r2SCAN meta-GGA predicts that P in dilute solid solution in Al2 C3 Ti5 (space group R3̄m, No. 166) has a heat of solution of P on C's site of -0.91 eV, a heat of solution of P on C's site at saturation of 1.81 eV and a change of volume by one atom of P on C's site of 9.7 Å³.

r2SCAN meta-GGA gives Ga2 Ge3 Mg3 (space group Pnma, No. 62) a density of 4.61 g/cm³, an energy above competing phases of 95 meV/atom, a cohesive energy of 2.91 eV/atom and a states at Fermi level of 0.25 per eV per atom.

r2SCAN meta-GGA gives Co1 Ga1 Mn1 (space group P3̄m1, No. 164) a shear modulus of 64 GPa and a Young's modulus of 165 GPa.

r2SCAN+rVV10 predicts that In4 O9 Sc2 (space group P3̄c1, No. 165) has a formation energy of -2.5 eV per atom.

As measured, Ca1 Mg1 N2 Zn1 (alloy, P-3m1) has a band gap of 2.45 eV (300 K, band-to-band photoluminescence peak). HSE06 hybrid DFT predicts that Ca1 Mg1 N2 Zn1 (space group P3m1, No. 156) has a calculated band gap of 2.4 eV.

In experiments on HfSiO4 (I41/amd), the density is 6.97 g/cm³ (hafnon, calculated from X-ray cell, synthetic). r2SCAN+rVV10 gives HfSiO4 (space group I41/amd) a density of 6.99 g/cm³, an energy above competing phases of -50 meV/atom and a cohesive energy of 7.33 eV/atom.

r2SCAN meta-GGA gives a neutral V_C center in alpha-Nb₂C (space group Pnma, No. 62) (C-rich growth conditions) a formation energy of 3.2 eV.

In the lab, Ge2 Li1 N3 (Cmc21) shows a band gap of 4.16 eV. HSE06 hybrid DFT predicts that Ge2 Li1 N3 (space group Cmc2₁, No. 36) has a calculated band gap of 4.4 eV.

G₀W₀@r2SCAN (with r2SCAN's spin-orbit coupling added) gives Cs1 Se3 Te1 (space group P2₁/c, No. 14) a calculated least direct gap by G0W0 with spin-orbit coupling of 1.68 eV and a calculated excess of the least direct gap over the band gap by G0W0 with spin-orbit coupling of 0.18 eV.

r2SCAN meta-GGA gives Au1 Ra1 Si3 Sr1 (space group Fmmm, No. 69) a formation energy of -0.6 eV per atom.

HSE06 hybrid DFT gives Cd1 Mg1 S1 Se1 (space group P3m1, No. 156) a calculated least direct gap of 2.39 eV and a calculated band gap with spin-orbit coupling of 2.25 eV.

r2SCAN meta-GGA predicts that As2 Cd1 Ge1 Na1 (space group P1̄, No. 2) has a density of 4.83 g/cm³, an energy above competing phases of 24 meV/atom and a cohesive energy of 2.66 eV/atom.